DFT results

Q: What does r2SCAN meta-GGA give for LuAlF6 (space group C2/m)?
A: The electronic permittivity is 1.95, the lowest optical vibration at Γ is -21 cm⁻¹ and the highest vibration at Γ, with the longitudinal shift is 716 cm⁻¹.

Q: What does r2SCAN meta-GGA give for Hg2PbY (space group P4/mmm, tetragonal)?
A: The density is 11.61 g/cm³, the cohesive energy is 2.38 eV/atom and the states at Fermi level is 0.408 per eV per atom.

Task: estimate the DFT (PBEsol) result for CKO3 (space group C2/c, monoclinic).
Answer: calculated band gap 4.51 eV

Q: What does rev-vdW-DF2 give for Sb2TeI (space group R-3m)?
A: The volume is 35.1 Å³ per atom.

Task: estimate the r2SCAN, for the best-conducting or the mean polarisation result for RuSiV2 (space group F-43m, cubic).
Answer: energy of the lowest plasmon for the best-conducting or the mean polarisation 20.54 eV

Task: estimate the r2SCAN meta-GGA result for In3LuY4 (space group P-31m, trigonal).
Answer: volume 28.9 Å³ per atom

Q: What does r2SCAN meta-GGA give for LaO3Sb (space group I4mm, tetragonal)?
A: The net moment is 0.00 μB per atom.

Task: estimate the DFT (PBEsol) result for Rh2SnTa (space group I4/mmm, tetragonal).
Answer: resistivity at 300 K 73.1 μΩ cm

Q: What does HSE06 hybrid DFT give for AsB2NaO6 (space group R-3, rhombohedral)?
A: The calculated least direct gap is 6.03 eV.

Q: What does HSE06+D3 give for KCaH3 (space group Pm-3m)?
A: The energy of formation is -0.49 eV per atom.

In experiments on ZrAl2 (P63/mmc), the formation enthalpy is -162 kJ/mol (Knudsen effusion).
Task: estimate the DFT (PBE) result for C14 ZrAl2 (space group P63/mmc).
Answer: energy of formation -0.54 eV per atom

Task: estimate the r2SCAN+rVV10 result for Lu2ZrSb2 (space group P4/nmm).
Answer: density 8.85 g/cm³, energy above competing phases 11 meV/atom, cohesive energy 5.15 eV/atom and states at Fermi level 0.40 per eV per atom

Task: estimate the HSE06 hybrid DFT result for Br6Cs3I3Sb2 (space group P3m1, trigonal).
Answer: calculated least direct gap 2.19 eV

Q: What does DFT (PBEsol) give for B3FeNb (space group Cmcm, orthorhombic)?
A: The energy of formation is -0.66 eV per atom.

Q: What does HSE06 hybrid DFT give for ClHgI (space group Pmc21, orthorhombic)?
A: The calculated band gap is 2.25 eV.

Task: estimate the HSE06 hybrid DFT result for FMgRbS (space group Cmcm, orthorhombic).
Answer: calculated band gap 3.81 eV

Task: estimate the r2SCAN meta-GGA result for LiMnSe2 (space group P3m1, trigonal).
Answer: density 3.80 g/cm³, energy above competing phases 182 meV/atom, cohesive energy 3.31 eV/atom and states at Fermi level 0.48 per eV per atom

Q: What does DFT (PBEsol) give for Cd3Li6Pt4Zr2 (space group I4/mmm, tetragonal) (wavelength: 633, thickness: 10)?
A: The yellowness b* is 7, the chroma C* is 7, the share of sunlight that a flat surface absorbs is 32 %, the transmittance of daylight through a film 10 nm thick is 34 %, the width of the hyperbolic range of photon energy is 0.00 eV and the contrast of the reflectance between polarisations at 633 nm is 7 points.

Q: What does r2SCAN meta-GGA give for MgAlSi (space group Pnma)?
A: The energy of formation is -0.03 eV per atom.

Q: What does r2SCAN meta-GGA give for Tl4CaBr6 (space group C2/m)?
A: The electronic permittivity is 3.94.

Q: What does r2SCAN meta-GGA give for I2KNaO6 (space group P21/c, monoclinic) (remark: without LO-TO splitting)?
A: The top optical phonon is 803 cm⁻¹.

Measurements on NiS (R3m) find a density of 5.41 g/cm³ (millerite) and a cohesive energy of 4.12 eV per atom (millerite).
Task: estimate the r2SCAN meta-GGA result for millerite (NiS) (space group R3m).
Answer: density 5.43 g/cm³, energy above competing phases 32 meV/atom, cohesive energy 4.26 eV/atom and states at Fermi level 0.38 per eV per atom

Task: estimate the HSE06 hybrid DFT result for NaYCu2O4 (space group P4/mmm).
Answer: calculated band gap 2.47 eV

Task: estimate the HSE06 hybrid DFT result for Bi2BrCl (space group C2/m).
Answer: calculated least direct gap 0.69 eV

Task: estimate the r2SCAN meta-GGA result for AlAsF6 (space group R-3).
Answer: energy of formation -2.88 eV per atom

Q: What does HSE06 hybrid DFT give for Cs3O6Te2Tl (space group P-3, trigonal)?
A: The energy of formation is -1.30 eV per atom.

Task: estimate the anisotropic Eliashberg theory in r2SCAN result for HLiPd (space group P-6m2, hexagonal).
Answer: superconducting temperature by anisotropic Eliashberg theory in r2SCAN 0.9 K

Task: estimate the r2SCAN meta-GGA result for B1 BaTe.
Answer: density-of-states mass of the electrons 0.981 mₑ, electron mass in the lightest direction 0.392 mₑ, electron mass in the heaviest direction 0.392 mₑ, electrons' distance to the next band at their edge 2.99 eV, density-of-states mass of the holes 1.643 mₑ and hole mass in the lightest direction 0.661 mₑ

Task: estimate the G0W0 with the Bethe-Salpeter equation (from r2SCAN) result for LiPHF5 (space group P1).
Answer: calculated optical gap by G0W0 and the Bethe-Salpeter equation 10.38 eV, energy of the lowest direct exciton by G0W0 and the Bethe-Salpeter equation 10.40 eV and calculated binding energy of the exciton that the optical gap counts 2.88 eV

Task: estimate the HSE06 hybrid DFT result for Ba2F2O2 (space group C2/m, monoclinic).
Answer: calculated band gap 5.06 eV

Task: estimate the HSE06 hybrid DFT result for RaSrPbF6 (space group Imm2).
Answer: energy of formation -3.45 eV per atom

Q: What does r2SCAN+rVV10 give for CsGeLaTe4 (space group P21, monoclinic)?
A: The mean electron mass is 0.68 electron masses.